chalcopyrite zinc tin antimonide, -0.75% biaxial strain in the (110) plane | HISS | volume 31 Å³/atom
Na2AlGaS4 in I-42m, on the lattice of Na2AlGaSe4 | HSE06+BSE | refractive index at 589 nm with excitons 2.366
Ca6HfO8 in Fm-3m | RS-DDH | calculated band gap 7.0 eV
Cu2ZnSiS3Se in Cm | r2SCAN | static dielectric constant 9
tetragonal Ca3 Ga1 Zn2 in P4/mmm | HISS | calculated band gap 0.0 eV
trigonal Al2 As1 Ga2 P3 in P3m1 | LDA (remark: doubtful) | mean electronic relative permittivity 9.924 | long-wavelength refractive index (mean over directions) 3.150
YScGe2O7 in C2, -0.8% biaxial strain in the (001) plane | r²SCAN+D3(BJ)-ATM | energy relative to the unstrained cell 1.045 meV/atom | mean in-plane stress, positive in tension -1.615 GPa
Zn4S2SeTe in Amm2 | HSE06 | lowest optical phonon at the zone centre (negative if imaginary) 51.46 cm⁻¹
hexagonal Au1 Ca1 Ge1 in P-6m2 | r2SCAN | volume 22 Å³/atom; vs experimental value: Au1 Ca1 Ge1 (Pnma): volume 20.76 Å³/atom (diffraction)
orthorhombic ordered KBr₀.₂₅Cl₀.₇₅ in Imm2 | PBEsol | hole mass (harmonic mean over directions) 1.863 m_e | shear modulus (Hill average) 3.68 GPa | Young's modulus (Hill average) 10.11 GPa | highest zone-centre vibration of the computed cell 154.9 cm⁻¹ | energy of mixing from KCl and KBr in the P63/mmc structure 3.818 meV/atom | Poisson's ratio (Hill average) 0.374
orthorhombic Ca2 Fe1 O3 in Immm, on the lattice of Sr2FeO3 | PBEsol | lowest optical phonon at the zone centre (negative if imaginary) 73.33 cm⁻¹
hexagonal Ag3 Ni2 Ti3 in P-62m | MACE-MPA-0 (machine-learned potential) | elastic constant C44 31.58 GPa | Poisson's ratio (Hill average) 0.350 | longitudinal speed of sound in a polycrystal 4.589 km/s | transverse speed of sound in a polycrystal 2.202 km/s | elastic Debye temperature 295.1 K
trigonal In1 O6 Sc3 in P-3m1 | PBEsol | mean electron effective mass 0.50 m_e
tetragonal Ag1 Nb1 Zr1 in I4mm | PBEsol | density of states within about 0.2 eV of the Fermi level 0.858 states/eV per atom | mean Fermi velocity 3.608 10⁵ m/s | elastic constant C11 172.7 GPa | elastic constant C12 87.98 GPa | elastic constant C13 109.5 GPa | elastic constant C33 205.1 GPa
orthorhombic K2 Pt1 Se2 in Immm, +1.5% shear strain between [100] and [010] | PBEsol | static dielectric constant 10
tetragonal Ba1 O6 Sr1 Zr2 in I-42m | AM05 | mean electron effective mass 0.69 m_e
WSTe in P3m1 | LDA | calculated band gap 0.0 eV
tetragonal Co1 Pt7 in I4/mmm | HSE06 | volume 15 Å³/atom
Y2NBi in P4/nmm, -2% biaxial strain in the (110) plane | r2SCAN (remark: without LO-TO splitting) | highest zone-center phonon frequency 521 cm-1
diamond (carbon), +1.12% shear strain between [001] and [110] | N12 | lowest optical phonon at the zone centre (negative if imaginary) 1280 cm⁻¹ | mean electronic relative permittivity 6.493 | long-wavelength refractive index (mean over directions) 2.548; vs experimental value: unstrained C (diamond, Fd-3m): electronic permittivity 5.66 (square of optical refractive index), refractive index 2.417 (average index)
InSbO3 in R3m, at 3 GPa | MS-B86bl | volume 16 Å³/atom
cubic As1 Au2 in Fm-3m | r2SCAN | formation energy 0.2 eV/atom
tetragonal Ba3 Hf2 O7 in I4/mmm, +1.5% biaxial strain in the (100) plane, other dimensions held | r2SCAN | calculated band gap 4.2 eV
trigonal Cr2 Fe1 Ir9 in P-3m1 | PBEsol+SOC | net magnetic moment 0.4 μB/atom